According to SG4, Sr3Zn4Si2 (C2/m) has a DOS within ~0.2 eV of E_F of 0.479 states/eV per atom.

According to DFT-PBEsol, K2ScInO4 (P-6m2) (+1% biaxial strain in the (0001) plane) has a conduction-band effective mass of 0.49 m_e.

According to DFT-HSE06, Hf₂InTe₄ (P2/m, no. 10) (uniaxially strained by +3% along [010]) has a mean atomic volume of 34.4 Å³/atom.

According to r²SCAN+rVV10, La2PbI2 (R-3m) (-0.5% biaxial strain in the (001) plane) has a mean atomic volume of 40.3 Å³/atom.

At the PET-OMat-S (machine-learned potential) level, InBP₂ (P3m1, no. 156) (-1.5% equibiaxial strain in (0001)) shows an E(ε) − E(0) of 3.065 meV per atom and a mean in-plane stress σ_∥ (positive = tensile) of -1.597 GPa.

According to B1WC, Zn₂OS (Pmmn, no. 59) has a theoretical min. direct gap of 2.565 eV.

At the HSE06+D3(BJ) level, C₆H₁₈B₃Cl₆N₃Si₃ (R3c, no. 161) shows a mean atomic volume of 12.8 Å³/atom. As measured, it has a volume of 13.68 Å³/atom (diffraction).

At the DFT-r2SCAN level, La₆GeAs₂ (Amm2, no. 38) (remark: doubtful: the cells may differ in a second way, such as a distortion that only some of them made, so their differences needn't come from the stated change) shows a DOS within ~0.2 eV of E_F of 1.185 states/eV per atom.